Calculated properties

crystal & space group & system & method & remark & result & measured \\
\hline
CaYAsS & No. 160 & - & PET-OMAD-S (machine-learned potential) & - & arithmetic mean of the Voigt and Reuss shear moduli 42.77 GPa; E$_{VRH}$ 105.4 GPa; elastic tensor component C$_{11}$ 120.5 GPa; elastic tensor component C$_{12}$ 36.10 GPa; elastic tensor component C$_{13}$ 41.58 GPa; elastic tensor component C$_{33}$ 110.6 GPa & - \\
Ti$_4$RuPd & No. 123 & -3% biaxial strain in the (001) plane & HSE & - & volume 15.1 Å^3/atom & - \\
RbBaSrTlI$_6$ & No. 146 & - & GGA-PBEsol & - & elastic tensor component C$_{44}$ 4.51 GPa; highest phonon frequency at q = 0 for the cell used in the calculation 118.2 cm-1; ΔE$_{mix}$ vs. R3 RbBa$_2$TlI$_6$ and R3 RbSr$_2$TlI$_6$ 1.455 meV atom⁻¹; Hill-averaged Poisson ratio 0.392; isotropic aggregate V$_P$ 2.061 km s⁻¹; transverse sound velocity v$_t$ of the polycrystalline aggregate 0.869 km s⁻¹ & - \\
MoAsP & No. 12 & - & GGA-PBEsol & - & computed electronic band gap 0.00 eV & - \\
SrPt$_3$Si$_2$ & No. 191 & - & HISS & - & computed electronic band gap 0.00 eV & - \\
Ag2TlInI4 & P2/m & - & GGA-PBEsol & - & bulk modulus B 30 GPa & - \\
Hf$_3$TaS$_6$TeSe & No. 8 & - & HSE06+D3(BJ) & - & computed electronic band gap 0.00 eV & - \\
BaSn2N2 & R-3m & - & rev-vdW-DF2 & doubtful: the gap is so narrow that the bands may be crossed or inverted & computed electronic band gap 0.11 eV & - \\
GeSnC3 & R-3m & - & rVV10 & without LO-TO splitting & highest phonon wavenumber at q = 0 (without LO–TO splitting) 1058 cm-1 & - \\
ZrInSn & No. 63 & - & HSE & - & E$_f$ -0.43 eV per atom & - \\
ordered Hg$_{0.2}$Zn$_{0.8}$S$_{0.2}$Te$_{0.8}$ & No. 160 & +0.5% uniaxial strain along [1-100] & Stillinger-Weber (force field) & - & volume 27.4 Å^3/atom & - \\
Ti$_4$AuAsN$_2$ & No. 187 & - & MACE-MPA-0 (machine-learned potential) & - & E$_f$ -1.22 eV per atom & - \\
Pt10SnGe & P-1 & - & LDA & - & density of states N(E) averaged over approximately E$_F$ ± 0.4 eV 0.826 states/eV per atom & - \\
ordered CuIn$_{0.5}$Ga$_{0.5}$Te$_2$ & No. 121 & +1.5% biaxial strain in the (001) plane & GGA-PBEsol & - & strain energy 2.356 meV atom⁻¹; mean in-plane stress (negative in compression) 0.895 GPa & - \\
MgZrIrNi & No. 216 & - & RPA@r2SCAN & - & E$_f$ -0.56 eV per atom & - \\
NiY$_2$SiO$_6$ & No. 148 & - & LDA & - & net spin moment 0.20 μB per atom & - \\
Y2Ir2Cu & Immm & -4.5% uniaxial strain along [010], other dimensions held & r2SCAN+SOC & - & computed electronic band gap 0.00 eV & - \\
KBaI$_3$ & No. 63 & - & HSE & - & computed electronic band gap 4.58 eV & - \\
CoAg$_7$ & No. 69 & - & HSE & - & computed electronic band gap 0.00 eV & - \\
In2BiS & R-3m & - & r²SCAN & doubtful: it relaxed to a cell whose proportions differ from the given one's by over 8% & wavenumber of the lowest-lying optical phonon at the Brillouin zone centre (negative if imaginary) 77.46 cm-1 & - \\
H$_2$Sb$_2$ZrO$_6$ & No. 164 & - & r2SCAN+D3(BJ) & without LO-TO splitting & highest phonon wavenumber at q = 0 (without LO–TO splitting) 2040 cm-1 & - \\
MgPd$_5$ & No. 65 & at 1.5 GPa & GGA-PBEsol & - & wavenumber of the lowest-lying optical phonon at the Brillouin zone centre (negative if imaginary) 128.0 cm-1 & - \\
Tl$_2$CdPbBr$_6$ & No. 146 & on the lattice of Tl2SrPbBr6 & MS0 & - & computed electronic band gap 2.53 eV & - \\
YPdAuAg & I-4m2 & - & GGA-PBEsol & - & volume 18.2 Å^3/atom & - \\
GaBiSe & No. 11 & - & r2SCAN+D3(BJ) & - & E$_f$ -0.36 eV per atom & - \\
ordered InP$_{0.8}$As$_{0.2}$ & No. 160 & - & HSE & doubtful: it includes the strain energy of another functional's geometry & E$_f$ -0.33 eV per atom & - \\
TiPt$_4$Al & No. 65 & +1% biaxial strain in the (001) plane & optB88-vdW & - & density of states N(E) averaged over approximately E$_F$ ± 0.2 eV 0.433 states/eV per atom & - \\
Zr$_2$As & No. 139 & +1% uniaxial strain along [001] & HSE & - & density of states N(E) averaged over approximately E$_F$ ± 0.2 eV 0.478 states/eV per atom; strain energy 1.225 meV atom⁻¹; uniaxial stress σ (positive in tension) 2.228 GPa & - \\
Na2SrPbI6 & R3 & - & r²SCAN & - & ρ$_{calc}$ 4.351 g/cm^3; average nearest-neighbor distance 3.195 Å; lattice parameter along the a axis 8.108 Å; length of lattice vector c 22.17 Å; average I-site bond length (4 nearest neighbors) 3.252 Å & - \\
NaNbS3 & R-3 & - & AM05 & - & E$_f$ -0.91 eV per atom & - \\
ordered ZnSe$_{0.5}$Te$_{0.5}$ & No. 156 & - & r²SCAN & - & m$_e$* 0.13 m_e & - \\
GaAl$_2$N$_3$ & No. 186 & +1% biaxial strain in the (0001) plane & HSE03 & - & computed smallest valence-to-conduction band gap at the same k-point 4.277 eV & GaAl2N3 (alloy, P63mc): band gap 4.87 eV (film, optical transmittance and reflectance) \\